Computed values

Within PBEsol, the (010) surface of LaY2ScO6 [Cm] (3.7 Å film) is found to have an ionization potential of 4.6 eV. A (101̄0)-oriented surface of Ru₅Rh [R32] (5.4 Å slab) was studied in PBEsol, where its density of states within about 0.2 eV of the Fermi level equals 1.571 states/eV per atom. P at the As position (6-fold site) in La₂PtAs₂ [P6₃/mmc] (on 1 of 12 sublattice sites) was studied in PBEsol, where its substitution energy equals 0.0 eV. Within PBEsol, a (100) film of BaZrN₂ (≈10 Å thick, Ba → Pb substitution at the outermost Ba sites) is found to have an ionization potential of 4.0 eV. Mg at the Pt position in L1₁-ordered PtCu (on 1 of 16 sublattice sites) was studied in HISS, where its density of states within about 0.4 eV of the Fermi level equals 0.332 states/eV per atom. Within r²SCAN, the (100) surface of SrAg2Zn2 [P4/nmm] (6.7 Å film) is found to have a work function of 3.4 eV. The (010) surface of LaNbO4 [P2/c] (5.7 Å film) was studied in PBEsol, where its calculated band gap equals 4.0 eV. Experimentally, bulk LaNbO4 (monoclinic fergusonite, C2/c) has a band gap of 4.35 eV (powder, UV-vis diffuse reflectance). Within r²SCAN, CaNi₈ [I4/mmm] is found to have a lattice constant a of 7.726 Å and a lattice constant c of 3.621 Å. Within r2SCANh, a neutral Mo interstitial in WMo3S6Te2 [P-6m2] (36-atom cell) (remark: doubtful) is found to have a calculated gap between filled and empty levels of 0.073 eV. Sc at the Nb position in Nb₃In [Pm3̄n] (on 1 of 24 sublattice sites) was studied in PET-OMat-S (machine-learned potential), where its substitution energy equals -0.2 eV. A (010)-oriented surface of CuPtSb [Cmce] (12.0 Å slab) was studied in r2SCAN+D3(BJ), where its density of states within about 0.2 eV of the Fermi level equals 0.496 states/eV per atom. AlFe26 [Fm-3m] was studied in r²SCAN, where its density of states within about 0.4 eV of the Fermi level equals 0.814 states/eV per atom, its spin polarisation near the Fermi level equals -68.43 % and its largest spin moment on one atom equals 2.923 μB. Pb at the S position (site 3 of 3) in TiS₃ [P2₁/m] (on 1 of 24 sublattice sites) was studied in r²SCAN, where its net spin moment of the cell equals 1.994 μB and its largest spin moment on one atom equals 0.420 μB. A (001)-oriented surface of NaSO₂ [P2/c] (5.8 Å slab) was studied in LDA, where its ionization potential equals 4.5 eV. Within r2SCAN+rVV10, a (010)-oriented surface of TlNi₃O₆ [C2/m] (12.7 Å slab) is found to have a largest spin moment on one atom of 0.816 μB. Within HSE06, the (11-20) surface of Sr2CdO3 [P-3m1] (10.6 Å film) is found to have an electron affinity of 1.6 eV. Ni₇Al [Fm3̄m] was studied in PBEsol+DMFT, where its largest lasting moment of a d shell in the paramagnet equals 0.222 μB and its largest instantaneous moment of a d shell equals 1.036 μB. MnB₂ [C2/m] was studied in LDA, where its density of states within about 0.4 eV of the Fermi level equals 0.619 states/eV per atom. Ga substituting for Zn (site 2 of 2) in Zn3MoN4 [Pmn21] (1 in 12) was studied in r2SCAN+D3(BJ)-ATM, where its net spin moment of the cell equals 1 μB and its largest spin moment on one atom equals 0.164 μB. Within SevenNet-0 (machine-learned potential), AgSnSb [F-43m] is found to have an elastic constant C11 of 59.98 GPa, an elastic constant C12 of 53.14 GPa and an elastic constant C44 of -1.11 GPa. A (112̄0)-oriented surface of Ba₂Ag₂AsSb [P6̄m2] (9.4 Å slab) was studied in SG4, where its electron affinity equals 2.8 eV. Within HSE12, the (010) surface of AlCu [P21/m] (10.0 Å film) (remark: doubtful: it includes the strain energy of another functional's geometry) is found to have a surface energy of 1.3 J/m². A neutral Al vacancy defect (site 1 of 3) in In₂Ga₃Al₃Sb₈ [P1] (32-atom supercell) was studied in LDA, where its calculated gap between filled and empty levels equals 0.000 eV. Al at the Hg position (site 2 of 4) in MgCd₂Hg₄Te₇ [P1] (on 1 of 8 sublattice sites) was studied in r²SCAN (remark: doubtful), where its substitution energy equals -0.1 eV.